Computed values

| compound | space group | case | theory | remark | result | experiment |
|---|---|---|---|---|---|---|
| CaTaPd$_6$ | P4/mmm, #123 | - | r²SCAN | - | atomic volume 16.1 Å^3/atom | - |
| Th$_2$CBr$_3$ | C2/m, #12 | (40-1) slab | r²SCAN+rVV10 | - | specific surface energy 0.25 J/m2 | - |
| InHf$_3$N$_2$ | P6$_3$/mmc, #194 | (0001) slab | r²SCAN | - | specific surface energy 1.84 J/m2 | - |
| Sr$_5$Ti$_2$N$_6$ | P-1, #2 | neutral nitrogen vacancy defect | r²SCAN | - | net magnetic moment of the vacancy supercell relative to the pristine supercell 1 Bohr magnetons | - |
| Fe3Ga2Si4 | Cmcm | - | r²SCAN | - | lowest formation energy of an A$_B$ + B$_A$ antisite defect pair 0.23 eV | - |
| InGeTe$_3$ | R-3, #148 | - | r²SCAN+rVV10 | - | formation energy from the elements -0.27 eV/atom | - |
| Cd$_8$Zn$_{23}$CoTe$_{32}$ | P-42m, #111 | - | r²SCAN+rVV10 | - | modulus of elasticity in shear 21 GPa; E 55 GPa | - |
| TaTe$_2$Cl$_6$ | P-1, #2 | - | HSE06 | - | computed direct gap E$_g$^dir 1.26 eV | - |
| Sc$_3$AgGa$_2$ | P-3m1, #164 | (12-34) slab | r²SCAN | - | specific surface energy 1.40 J/m2 | - |
| NaLiBi | P-62m | - | r²SCAN+rVV10 | - | atomic volume 24.6 Å^3/atom | - |
| Sr$_3$LaCo$_2$O$_8$ | Amm2, #38 | - | r²SCAN+U | - | net spin moment 0.00 μB/atom | La0.5Sr1.5CoO4 (alloy, K2NiF4 type, I4/mmm): saturation moment per atom 0.071 μB (extrapolated to 0 K, vibrating sample magnetometer) |
| ordered ZnGe$_{0.5}$Si$_{0.5}$P$_2$ | I-4, #82 | - | r²SCAN | - | net spin moment 0.00 μB/atom | - |
| Mo$_8$Ga$_{41}$ | R-3, #148 | helium in an interstitial position | r²SCAN | - | E$_{bind}$ (single He interstitial) -1.11 eV; ΔV$_{rel}$(He_i) 7.6 Å3; change in total magnetic moment of the cell on adding one He atom 0.00 Bohr magnetons | - |
| ordered Sn$_{0.5}$Ge$_{0.5}$O$_2$ | P2$_1$/c, #14 | (011) slab | r²SCAN | - | specific surface energy 1.13 J/m2 | - |
| palladium monotelluride | P4$_2$/m, #84 | - | r²SCAN+rVV10 | with most of the surface rearranged | elongation of the Wulff shape 1; particle flatness (Wulff model) 1; percentage of total facet area from the dominant form in the equilibrium morphology 39 %; Wulff-averaged surface energy 0.688 J/m2; energy of formation for a particle 5 nanometres in size -0.172 eV/atom; equilibrium morphology sphericity 0.96 | - |
| Pb$_7$In$_{16}$TiO$_{40}$ | Fmm2, #42 | - | r²SCAN | - | net spin moment 0.00 μB/atom | - |
| ZrMoO$_4$ | P2/c, #13 | - | r²SCAN+U+rVV10 | - | modulus of elasticity in shear 71 GPa; E 192 GPa | - |
| Sr3Ga2P4 | C2/c | - | r²SCAN | - | B$_0$ 54 GPa | - |
| Sr16OsV7O32 | Pmmm | - | r²SCAN+U | the magnetic order is undecided | net spin moment 0.02 μB/atom | - |
| Ga$_4$SnAs$_2$S | I-42m, #121 | - | r²SCAN+rVV10 | - | density ρ 5.10 g/cc; formation energy ΔE$_{cp}$ relative to the most competing phases 66 meV atom⁻¹; cohesive energy (E$_{coh}$) 3.43 eV/atom | - |
| FeIr$_3$ | Pm-3m, #221 | pair: Fe Ir | PET-OMATPES, in a cluster expansion on structures that the potential relaxed and DFT didn't | not scaled to DFT | antisite defect fraction x$_{AS}$(1000 K) from a DFT-scaled MLFF cluster expansion 75 %; energy of ordering from an MLFF-trained cluster expansion scaled to density functional theory 22 meV atom⁻¹ | - |
| tetraphosphorus hexasulfide | P2$_1$/m, #11 | - | r²SCAN+rVV10 | - | computed electronic band gap 2.23 eV | - |
| Sc2SnO5 | Cmcm | - | HSE06 | - | computed electronic band gap 5.33 eV | - |
| Ti$_2$Zn$_5$Ge | Pbam, #55 | hydrogen in an interstitial position | r²SCAN | - | change in total magnetic moment of the cell on adding one H atom 0.00 Bohr magnetons | - |
| Fe2GaAl | Pmmm | - | r²SCAN | - | formation energy from the elements -0.13 eV/atom | - |
| corundum-type Mg4Ta2O9 | P-3c1 | - | r²SCAN+U, scaled to measurement | - | photoluminescence (PL) emission energy of divalent manganese from r2SCAN with a Hubbard U correction 1.87 eV | - |
| zinc-blende InP | F-43m | - | HSE06 | - | computed direct gap E$_g$^dir 1.35 eV | band gap 1.3 eV (300 K) |
| CsC8 | P6/mmm | - | r²SCAN | - | density ρ 2.96 g/cc; formation energy ΔE$_{cp}$ relative to the most competing phases -20 meV atom⁻¹; cohesive energy (E$_{coh}$) 6.92 eV/atom; DOS at the Fermi level 0.21 per eV per atom | - |
| ScF3 | P6/mmm | - | r²SCAN+rVV10 | - | B$_0$ 73 GPa | ScF3 (Pm-3m): bulk modulus 61 GPa (290 K, neutron powder diffraction) |
| K$_2$AuSb | Cmcm, #63 | - | r²SCAN | - | net spin moment 0.00 μB/atom | - |
| Sc$_5$Rh$_2$Ga$_4$ | Pbam, #55 | (230) slab | r²SCAN | - | specific surface energy 1.57 J/m2 | - |
| CaPbSe$_2$ | P4/mmm, #123 | - | r²SCAN+rVV10 | - | B$_0$ 54 GPa | - |